formula & symmetry & system & method & remark & V/N [Å³/atom] & experiment \\
\hline
InGaSb2 & No. 156 & uniaxial [1-100] strain of +1% & PET-MAD-S 1.6+D3(BJ) (machine-learned potential) & - & 32 & - \\
ZrO2 & P42/nmc & - & optB88-vdW & - & 12 & volume = 11.16 Å³/atom (diffraction) \\
VMoSSeTe2 & No. 156 & pressure: 0.5 GPa & PBE+D3(BJ) & - & 21 & - \\
Ba2CaHf3O9 & No. 38 & uniaxial [100] strain of +2.4% & PET-OMAD-S (machine-learned potential) & - & 14 & - \\
Rb & Im-3m & - & BLYP & doubtful: the pseudopotential, basis or grid may have caused an error & 78 & volume = 88.37 Å³/atom (77 K, diffraction) \\
InGa2P3 & No. 119 & uniaxial [100] strain of -2.4% & GFN1-xTB (tight binding) & - & 23 & - \\
LaSc2S4I & No. 123 & - & DFT (r2SCAN) & - & 31 & - \\
In2AuSb & No. 216 & - & MACE-MPA-0 (machine-learned potential) & - & 25 & - \\
cubic Laves phase YCo2 & No. 227 & - & DFT (PBEsol) & - & 15 & volume = 15.65 Å³/atom (diffraction) \\
wurtzite aluminum antimonide & No. 186 & - & SevenNet-0 (machine-learned potential) & - & 30 & AlSb (F-43m): volume = 28.86 Å³/atom (diffraction) \\
LaAgOSe & No. 156 & - & DFT (PBE) & - & 24 & - \\
BaSr2Ti3O9 & No. 65 & - & DFT (PBEsol) & - & 12 & - \\
Sn2GeSiO8 & No. 35 & uniaxial [001] strain of -1.5% & rigid-ion Morse (force field) & - & 10 & - \\
Hf3Nb2N5 & No. 166 & uniaxial [1-100] strain of -0.5% & PET-OMat-S (machine-learned potential) & - & 11 & - \\
AlB2P2Sb & No. 156 & - & DFT (PBE) & - & 17 & - \\
LuIn3 & Pm-3m & - & DFT (PBE) & - & 25 & volume = 23.59 Å³/atom (diffraction) \\